Task: estimate the PBEsol result for rock-salt yttrium monoarsenide (external pressure of 1.5 GPa).
Answer: density of states within about 0.2 eV of the Fermi level 0.118 states/eV per atom

Q: What does rev-vdW-DF2 give for CuZnO2 (Pmma)?
A: The density of states within about 0.4 eV of the Fermi level is 0.356 states/eV per atom.

Q: What does PBEsol give for a sheet of In2SeS (remark: doubtful)?
A: The electron affinity is 3.79 eV.

Q: What does r2SCAN give for HfGeO4 (hafnium germanate) (Cmmm)?
A: The transverse speed of sound in a polycrystal is 3.934 km/s and the elastic Debye temperature is 587.6 K.

Q: What does HSE06 give for Cd2SSe (Pmc21)?
A: The computed band gap is 1.90 eV.

Task: estimate the PBE result for AsSbSeTe2 (Imm2).
Answer: volume 28.4 Å³/atom

Measurements on NaSnN (P63mc) find a volume of 17.44 Å³/atom (220 K, diffraction).
Q: What does PBEsol give for NaSnN (P63mc)?
A: The volume is 17.3 Å³/atom.

Q: What does LDA give for TaTe2 (tantalum(IV) telluride) (R-3m)?
A: The lowest optical phonon at the zone centre (negative if imaginary) is 111.7 cm⁻¹.

Q: What does PBE give for ZrAs (zirconium monoarsenide) (Fm-3m) (biaxial ε_∥ = +0.5%, (001) plane) (remark: doubtful)?
A: The energy relative to the unstrained cell is 0.763 meV/atom.

Q: What does PET-OMat-S (machine-learned potential) give for AgCuBr2 (P3m1)?
A: The volume is 26.8 Å³/atom.

Q: What does HSE06 give for B2Te5 (I4/m)?
A: The computed band gap is 1.06 eV.

Task: estimate the PET-OMat-S (machine-learned potential) result for PbZnSSe (P3m1) (using the CdZnSSe cell parameters) (remark: without LO-TO splitting).
Answer: top optical phonon 350 cm-1